Simulation summary

Compound; Symmetry; System; lab value; Functional; Remark; Result
Li2GaAlO4; C2/m; -; -; DFT (PBE); -; formation energy -2.3 eV/atom
orthorhombic GeSiW; Pmmn; (010) surface plane, 12.0 Å film; -; DFT (PBE); -; electronic density of states near the Fermi level (within about 0.2 eV) 0.618 states/eV per atom
HfZr3O8; I-42m; -; -; DFT (PBE); doubtful; hole eff. mass (directional harmonic avg.) 1.630 m0
monoclinic ordered Bi2S1.5Te1.5; C2/m; sheet, 2 layers; -; DFT (LDA); -; electron affinity χ 5.1 eV
orthorhombic ordered Na2Zn0.5Cd0.5S2; I222; (001) surface plane, 16.3 Å film; -; HSE06@PBE; -; theoretical VBM–CBM gap 3.1 eV
HfMoCo4; F-43m; neutral Mo-on-Co antisite, 24-atom cell, from the pure elements; -; DFT (PBEsol); -; formation energy 0.6 eV
wurtzite AlSb; -; (11-20) surface plane, 6.5 Å film; AlSb (zincblende, F-43m): electron affinity = 3.64 eV (298 K); DFT (r2SCAN); -; electron affinity χ 4.5 eV
α-Cl3CsPb; -; -; volume = 35.22 Å³/atom (diffraction); DFT (PBEsol); -; mean atomic volume 35 Å³/atom
CsAuO; I4/mmm; -; -; r²SCAN+rVV10; -; "G_VRH 11.19 GPa; E_VRH 29.82 GPa; second-order elastic constant C11 50.81 GPa; second-order elastic constant C12 21.30 GPa; second-order elastic constant C13 15.67 GPa; second-order elastic constant C33 59.61 GPa"
tetragonal Ge2Ni2Sr; I4/mmm; (100) surface plane, 8.4 Å film; -; DFT (PBE); -; workfunction 3.9 eV
Ga6Te2SeS3; -; sheet; -; rSCAN; -; electron affinity χ 3.9 eV
3C-CSi; F-43m; point defect V_C (q = 0), 54-atom cell, C-rich; -; MACE-MPA-0 (machine-learned potential); -; formation energy 3.2 eV